formula & space group & theory & mean atomic volume [Å3/atom] & experiment \\
\hline
Si7O2N7H3 & P1 & r2SCAN & 11.9 & - \\
Ni$_3$Te$_4$ (nickel telluride) & Fd$\bar{3}$m & PBE & 22.1 & - \\
LuCuS$_2$ (lutetium copper sulfide) & Pnma & r2SCAN & 19.7 & volume 20.06 Å³/atom (diffraction) \\
NaSnP (sodium tin phosphide) & P6$_3$mc & PBE & 26.2 & - \\
TiCuGaGe & P4/nmm & r²SCAN+rVV10 & 14.7 & - \\
Zr$_2$N (zirconium nitride) & P4$_2$/mnm & r2SCAN & 16.1 & - \\
BaAl2Si4 & Cmc21 & r²SCAN+D3 & 21.8 & - \\
K$_3$Ag$_3$As$_2$ (potassium silver arsenide) & R$\bar{3}$m & r2SCAN & 27.6 & volume 27.64 Å³/atom (diffraction) \\
FeK$_4$Te$_3$O$_{12}$ & R$\bar{3}$m & r2SCAN & 13.4 & - \\
SrMgGe (strontium magnesium germanide) & P4/nmm & PBE & 26.6 & - \\
GaMgBO$_4$ & I$\bar{4}$ & r2SCAN & 10.6 & - \\
Mo2NiB2 & Immm & PBE & 10.4 & volume 10.23 Å³/atom (diffraction) \\
Ca$_3$InAs$_3$ (calcium indium arsenide) & Pnma & r²SCAN+rVV10 & 25.6 & - \\
YbNi$_3$Si$_2$ (ytterbium nickel silicide) & P6/mmm & PBE & 14.0 & - \\
CuGaBr$_4$ (copper gallium bromide) & I$\bar{4}$ & PBE & 33.5 & - \\
Sr2FeCrO6 & Fm-3m & r2SCAN & 11.3 & - \\
BaAuF (barium gold fluoride) & P4/nmm & PBE & 25.2 & - \\
NaCu5S6 & R-3m & r2SCAN & 16.9 & - \\
KCaSb (potassium calcium antimonide) & F$\bar{4}$3m & r²SCANh & 39.0 & - \\
L10 PtV & - & r2SCAN & 14.2 & volume 14.08 Å³/atom (diffraction) \\
Ni$_2$K$_3$Br$_4$Cl$_3$ & Immm & r²SCAN+rVV10 & 25.8 & - \\
MnCl$_2$·2H$_2$O & C2/m & r²SCAN+U+rVV10 & 12.6 & volume 13.22 Å³/atom (diffraction) \\
Fe$_2$TiO$_5$ (iron titanium oxide) & C2/c & r2SCAN & 10.4 & volume 10.43 Å³/atom (diffraction) \\
VBr$_3$ (vanadium bromide) & P$\bar{3}$1m & r²SCAN+rVV10 & 27.5 & - \\